RhIn₃ (space group P4₂/mnm, no. 136) ((110) in-plane biaxial strain of +1.5%) was studied in PBEsol, where its volume equals 22 A^3/atom.

Sc₂In₃Al₂N₇ (space group I4mm, no. 107) was studied in r²SCAN, where its theoretical density equals 6.181 g cm⁻³, its avg. NN distance rNN equals 2.149 Å, its a equals 3.175 Å, its unit cell dimension c equals 31.25 Å and its average distance from the Al site to its 6 nearest neighbors equals 2.204 Å.

NbW₃S₄Se₄ (space group Imm2, no. 44) (+3% axial strain in the [001] direction) was studied in r²SCAN+rVV10+SOC, where its DOS within ~0.4 eV of EF equals 0.290 states/eV per atom.

Within PBEsol+DMFT, Pd₆CoAl₂ (space group Fmmm, no. 69) ((001) in-plane biaxial strain of -1%) is found to have a largest long-lived d-shell local moment in the paramagnetic state of 1.863 μ_B and a largest equal-time local magnetic moment of any d shell of 1.968 μ_B.

C₄H₆ (space group C2/m, no. 12) (-2.25% (001) biaxial strain, out-of-plane dimension fixed) was studied in rVV10, where its CBM effective mass equals 0.67 mₑ.

LiNbO3-type ZnSnO3 (space group R3c) was studied in rigid-ion Morse (force field), where its c44 equals 97.84 GPa, its Poisson's ratio from the Hill-averaged bulk and shear moduli equals 0.270, its polycrystalline longitudinal elastic wave velocity vl equals 6.665 km s⁻¹, its shear sound speed (polycrystalline) equals 3.741 km s⁻¹ and its Debye temperature from elastic constants equals 556.8 K.

CsHgGaF₆ (space group P312, no. 149) was studied in r²SCAN, where its ΔHf equals -2.5 eV/atom.

Within r²SCAN, SrGaTaO5 (space group C2/c) (+1.5% uniaxial strain along [010], other dimensions held) is found to have a calculated minimum vertical band gap of 4.085 eV.

ZrSe2 (space group R-3m) was studied in HSE06+D3(BJ), where its calculated minimum vertical band gap equals 1.854 eV. In experiments on ZrSe2 (P-3m1), the smallest direct gap is 1.61 eV.

perovskite YScO₃ was studied in DD-PBE0, where its strong-absorption onset (α = 10 μm⁻¹) equals 6.962 eV, its reflectance at 589 nm equals 10.87 %, its optical constant n at 589 nm equals 1.984, its 589 nm extinction coefficient equals 0.000, its optical constant n at 193 nm equals 2.490 and its 193 nm extinction coefficient equals 0.000.

B11 TiAg (space group P4/nmm) was studied in PBEsol+DMFT, where its largest long-lived d-shell local moment in the paramagnetic state equals 0.087 μ_B, its largest equal-time local magnetic moment of any d shell equals 1.670 μ_B and its m*/m_band equals 1.123.

Sr₄Hg₅La (space group P4/mmm, no. 123) was studied in HSE06, where its ΔHf equals -0.5 eV/atom.